DFT results

## trigonal TiInAsO6 (P312), compare: mixture
RPBE against the same mixture results
RPBE formation energy with respect to the mixture of competing phases: 77 meV atom⁻¹

## rhombohedral Cd2PbBr6 (R-3m)
r2SCAN results
high-frequency dielectric constant ε_∞ (r2SCAN): 4.13

## Ce-doped {Ca9Y3}[Al8](Si9Al3)O48
VASP (LDA) results
unit-cell parameter of the host: 11.786 Å
emission energy: 2.459 eV

## tetragonal PdLaSi3 (101) (I4mm)
r2SCAN results
surface energy γ: 1.23 J m⁻²

## trigonal Nb2NaSe4 (P-3m1)
r2SCAN results
crystal density: 5.73 g/cm³
cohesive energy of the solid: 4.54 eV/atom
DOS(E_F): 0.45 per eV per atom

## double perovskite ReBa2LiO6
r2SCAN+rVV10 results
crystal density: 7.10 g/cm³
energy relative to competing phases: -99 meV atom⁻¹
cohesive energy of the solid: 5.77 eV/atom

## 4H-C layer with a thickness of 20 µm and a doping concentration of 4×10¹⁵ cm⁻³
PBEsol results
formation energy relative to the binaries: 9.4 meV atom⁻¹

## cubic WHf (Pm-3m)
PBE results
crystal density: 16.21 g/cm³
cohesive energy of the solid: 7.20 eV/atom
DOS(E_F): 1.62 per eV per atom

## rhombohedral BeK4P2 (10-11) (R-3m)
r2SCAN+rVV10 results
surface energy γ: 0.29 J m⁻²

## β-WP2 (010)
r2SCAN+rVV10 results
surface energy γ: 1.82 J m⁻²

## Al26Ga10N36 with the C–Si pair defect
HSE06 level and multiphonon plus radiative capture, with detailed balance results
DLTS T_max: 369 K

## orthorhombic PdYGe2 (105) (Immm)
r2SCAN results
surface energy γ: 0.99 J m⁻²

## Ca2Al6O11 (P42/mnm)
r2SCAN results
magnetic moment per atom: 0.00 Bohr magnetons per atom

## CeNiSn (Pnma)
PBEsol results
remark: the magnetic order is undecided
magnetic moment per atom: 0.00 Bohr magnetons per atom

## hexagonal BeSrSi (P6_3/mmc)
r2SCAN results
E_form: -0.33 eV/atom

## claudetite II (As2O3) (P2_1/c)
r2SCAN results
calculated band gap: 4.35 eV
experimental value: band gap = 4.0 eV (monoclinic)

## SnMe2(OCH2CF3)2, 250 °C
B3LYP-D3(BJ) saddle energies with OrbMol vibrations in transition-state theory and a hole-coating simulation results
log₁₀(exposure to coat the hole/(Pa·s)): 2.26
log₁₀ of the slower surface's fractional coverage θ_slow: -0.06

## hexagonal CuBaSb (10-12) (P6_3/mmc)
r2SCAN results
surface energy γ: 0.63 J m⁻²

## 10^20 cm⁻³ B-doped Si after growth at 1200 °C in 10^−2.5 bar of hydrogen followed by an anneal at 400 °C
Our DFT code (r2SCAN) results
common logarithm of the number of holes per cubic centimeter: 20.00
thermodynamic supersaturation: -0.0717 eV

## Pd3Au/Au(111), 250 °C
VASP (RPBE) results
lowest second-layer exchange energy: -0.51 eV
E_ads,CO: -1.72 eV
ν_M–CO (atop): 428 1/cm
ν(C–O) of atop CO: 2063 1/cm

## 5% MoS2-alloyed WS2:Nb (N_Nb = 10^20.46 cm⁻³, T_growth = 1000 °C, anion share = 0.7)
VASP (PBEsol) results
common logarithm of the number of holes per cubic centimeter: 20.46
thermodynamic supersaturation: -0.252 eV

## cubic USi3 (Pm-3m)
r2SCAN results
atomic volume: 16.1 Å³/atom
experimental value: volume = 16.36 Å³/atom (diffraction)

## orthorhombic Yb5Rb2Si12 (001) (Immm)
r2SCAN+rVV10 results
workfunction: 2.15 eV

## sulvanite NbCu3Te4
r2SCAN+rVV10 results
crystal density: 6.40 g/cm³
energy relative to competing phases: -77 meV atom⁻¹
cohesive energy of the solid: 3.98 eV/atom

## Nb-doped WS2 (10^20.6 cm⁻³) grown at 1100 °C with an anion share of 0.75
VASP (PBEsol) results
common logarithm of the number of holes per cubic centimeter: 20.60
acceptor ionization energy: 0.110 eV
log₁₀ of the solute saturation concentration in cm⁻³: 20.90
thermodynamic supersaturation: -0.235 eV

## hexagonal AuMg3 (11-23) (P6_3/mmc)
r2SCAN results
workfunction: 3.67 eV

## CaCuN (P42/mmc), (101) surface
r2SCAN+rVV10 results
surface energy γ: 1.42 J m⁻²

## orthorhombic VCaNaO4 (Cmcm)
r2SCAN results
self-trapping energy for holes: 0.71 eV
self-trapped hole level depth: 1.81 eV

## tetragonal Cu2ErSi2 (I4/mmm), hydrogen interstitial
r2SCAN results
remark: 4f moments left out
H–host binding energy for a single guest atom: -0.86 eV
volume occupied by a single inserted H atom: 2.9 Å^3
ΔM_tot of the cell on adding one H atom: 0.00 μ_B

## orthorhombic PbPd2Ac (Pmma)
r2SCAN+rVV10 results
crystal density: 11.18 g/cm³
energy relative to competing phases: -59 meV atom⁻¹
cohesive energy of the solid: 4.72 eV/atom
DOS(E_F): 0.40 per eV per atom

## +1% strained Ge(111) with a mixed 2:1 CH3/H termination
PBEsol results
energy of grafting: 0.305 eV per site

## cubic Ga3RuSc (Pm-3m)
r2SCAN results
atomic volume: 16.0 Å³/atom